Simulation summary

Calculations on rock-salt FRb (Fm-3m) with PBEsol yield a cell volume per atom of 22.0 Å^3/atom. Measurements on FRb (Fm-3m) find a volume of 22.43 Å³/atom (diffraction). With PBEsol, we obtain for C2TaTi (R-3m) (-0.5% biaxial strain in the (0001) plane) a N(E) within ~0.2 eV of EF of 0.294 states/eV per atom, a mean Fermi velocity ⟨vF⟩ of 6.859 10⁵ m/s, a strain energy Es of 1.024 meV atom⁻¹ and a mean biaxial stress (tension positive) of -3.147 GPa. Calculations on Cs2O12SrV4 (P4/mmm) (at 6 GPa) with PBEsol (remark: without LO-TO splitting) yield a top zone-centre optical mode of 1039 cm-1. With PBE, we obtain for a 2D form of ordered Zr0.5Ti0.5PCl (+1% biaxial strain in its plane) an average distance from each atom to its closest neighbor of 2.528 angstrom, a thickness t measured between outermost atomic centres of 5.385 angstrom, a distance from titanium to the closest atom in its first coordination shell of 2.483 angstrom and a d_max from Ti to its first coordination shell of 2.553 angstrom. With r2SCAN, we obtain for CrMo2N4Ta (P3m1) (at 6 GPa) (remark: doubtful) a N(E) within ~0.2 eV of EF of 0.387 states/eV per atom. With optB88-vdW, we obtain for AsB2N (P3m1) (at 2 GPa) a N(E) within ~0.4 eV of EF of 0.163 states/eV per atom. With PBEsol, we obtain for MgZnSi2N4 (Pc) (+1.2% uniaxial strain along [010]) an orientationally averaged effective hole mass (harmonic average) of 1.128 m₀, a strain energy Es of 1.160 meV atom⁻¹ and a stress along the uniaxial loading direction (positive for tension) of 3.305 GPa. Calculations on ordered Sn0.5Si0.5O2 (I-4) with HSE06@PBE yield a calculated Eg (direct) of 5.356 eV.